DFT results

GGA-PBEsol predicts that Sc2YN3 (I4/mmm, tetragonal) (remark: without LO-TO splitting) has a highest Γ-point phonon frequency of 587 cm⁻¹.
PET-OMat-S (machine-learned potential) predicts that Au5Al (R32, rhombohedral) (remark: without LO-TO splitting) has a highest Γ-point phonon frequency of 144 cm⁻¹.
r²SCAN gives a freestanding sheet of SnHfSSe3 (remark: without LO-TO splitting) a highest Γ-point phonon frequency of 305 cm⁻¹.
PET-OMAD-S (machine-learned potential) predicts that CdHgSTe (R3m, rhombohedral) ((0001)-plane biaxial strain: +3%) (remark: without LO-TO splitting) has a highest Γ-point phonon frequency of 250 cm⁻¹.
SevenNet-0 (machine-learned potential) predicts that SiGe (Imm2, orthorhombic) ((001)-plane biaxial strain: -2%) (remark: without LO-TO splitting) has a highest Γ-point phonon frequency of 398 cm⁻¹. When Si0.5Ge0.5 (diamond-type random alloy, Fd-3m) is measured, the highest zone-centre phonon is 490 cm⁻¹ (film, 300 K, Raman scattering).
PET-OMat-S (machine-learned potential) predicts that a freestanding sheet of TaSe2 (remark: without LO-TO splitting) has a highest Γ-point phonon frequency of 255 cm⁻¹.
r²SCAN predicts that CaSi2 (P-3m1, trigonal) (at the lattice parameters of BaSi2) (remark: doubtful: differences from other cells or methods may come from unequal k-meshes, smearings or other settings; without LO-TO splitting) has a highest Γ-point phonon frequency of 359 cm⁻¹. Experimentally, unstrained CaSi2 (layered Zintl phase, R-3m) has a highest zone-centre phonon of 415 cm⁻¹ (powder, Raman spectroscopy).
DFT-LDA predicts that cubic Ag2O (Pn-3m, cubic) ((001)-plane biaxial strain: -0.8%) (remark: without LO-TO splitting) has a highest Γ-point phonon frequency of 604 cm⁻¹. Experimentally, unstrained Ag2O (Pn-3m) has a highest zone-centre phonon of 540 cm⁻¹ (powder, 300 K, far-infrared absorption).